| Formula | Symmetry | Case | Method | Remark | Result | measured |
|---|---|---|---|---|---|---|
| A15 Cr₃Si | - | Al on the Si site (Al_Si), 1 out of 8 | TPSS | doubtful: it includes the strain energy of another functional's geometry | substitution energy 1.27 eV | - |
| rhombohedral Bi(0001) | R-3m | film 11.6 angstroms in thickness | PBE | - | work function 3.95 eV | Bi (rhombohedral, R-3m): work function = 4.34 eV |
| CdSe | Fm-3m | (001) surface, 17.2 Å film | PBE | doubtful | density of states within about 0.2 eV of the Fermi level 0.188 states/eV per atom | - |
| FeB-type ZrSi | - | - | PBEsol | - | lattice constant a 6.945 Å; lattice constant b 3.772 Å; lattice constant c 5.279 Å | a = 6.993, b = 3.784, c = 5.3 Å (powder, Debye-Scherrer XRD, on the paper's own axes) |
| Ni₃MgCa₂H₉ | P-3m1 | - | MACE-MPA-0 (machine-learned potential) | - | energy of formation -0.43 eV/atom | - |
| Pd₄TeSeS₆ | P1 | - | PET-MAD-S 1.6 (machine-learned potential) | - | energy of formation -0.34 eV/atom | - |
| Mg₆SiGe₂(100) | Immm | film 4.5 angstroms in thickness | PBE | - | ionization energy 3.76 eV | - |
| Sr₄H₇F | P-43m | - | PET-MAD-S 1.6 (machine-learned potential) | - | shear modulus (Hill average) 31.97 GPa; Young's modulus (Hill average) 75.36 GPa; highest zone-centre vibration of the computed cell 1068 cm⁻¹; energy of mixing from SrF2 and SrH2 in the Fm-3m structure 1.419 meV/atom; Poisson's ratio (Hill average) 0.179; longitudinal speed of sound in a polycrystal 5.076 km/s | - |
| Ga₂SeS | P-6m2 | - | HSE06@PBE | - | theoretical widest gap near the Fermi level 1.764 eV; theoretical gap between filled and empty levels 1.764 eV | - |
| TaTiC₂ | P4/mmm | neutral Ta vacancy (V_Ta), simulation box of 32 atoms | r2SCAN+SOC | - | density of states within about 0.4 eV of the Fermi level 0.243 states/eV per atom | - |
| SnCuAg₂(010) | P2₁/m | film 4.5 angstroms in thickness | PBEsol | - | surface energy 0.86 J/m2 | - |
| W₂S₃Se | Cm | 2D form, 2L | HSE06@PBE | doubtful | electron affinity 3.41 eV | - |
| In3GaSe4 | P3m1 | S substituting for Se (site 1 of 4), 1 in 16 | PBE+D3(BJ) | - | theoretical widest gap near the Fermi level 0.275 eV; theoretical gap between filled and empty levels 0.275 eV | - |
| 1T-HfSe₂ | - | 2D form, 5L | PBE+D3(BJ) | - | ionization energy 5.43 eV | - |
| Ti₂P | P-62m | neutral P vacancy (V_P) (site 2 of 2), simulation box of 27 atoms | PBE | - | mean outward shift of the defect site's first shell of neighbours -0.091 Å; largest shift of a host atom 0.226 Å | - |
| SnPbSSe | R3m | - | PBE | - | lowest optical phonon at the zone centre (negative if imaginary) 25.83 cm⁻¹ | - |
| Pt₂LaGeSi(100) | P4/nmm | film 8.7 angstroms in thickness | PBE | - | density of states within about 0.2 eV of the Fermi level 0.371 states/eV per atom | - |
| Sn₂Na | C2/m | - | PBEsol | - | lattice constant a 13.40 Å; lattice constant b 6.879 Å; lattice constant c 15.43 Å; β of the conventional cell 102.5 ° | a = 13.392, b = 6.854, c = 15.489 Å (150 K, X-ray diffraction, on the paper's own axes) |
| Zn₂CdMgO₄ | P3m1 | - | MACE-MPA-0 (machine-learned potential) | - | lowest optical phonon at the zone centre (negative if imaginary) 49.18 cm⁻¹ | - |
| Hf₂GeSiO₈ | I-4 | neutral O vacancy (V_O) (next to 1 Ge), relative to the pure elements, supercell of 24 atoms | MACE-MPA-0 (machine-learned potential) | - | defect formation energy 4.18 eV | - |
| Li₂ClBr(11-20) | P3m1 | film 8.0 angstroms in thickness | HSE06 | - | theoretical band gap 6.53 eV | - |
| ZnTe | I-4m2 | neutral Zn vacancy, under -1% of biaxial strain in the (001) plane, 32-atom cell | PBE | - | mean outward shift of the defect site's first shell of neighbours -0.184 Å; largest shift of a host atom 0.185 Å | - |
| BiSb₃ | R3m | Ge on the Sb site (Ge_Sb) (next to 6 Sb), 1 out of 21 | PET-OMAD-S (machine-learned potential) | - | substitution energy 0.27 eV | - |
| SnTiSe₄ | C2/m | - | PBE+D3(BJ) | - | volume 23.3 Å³/atom | - |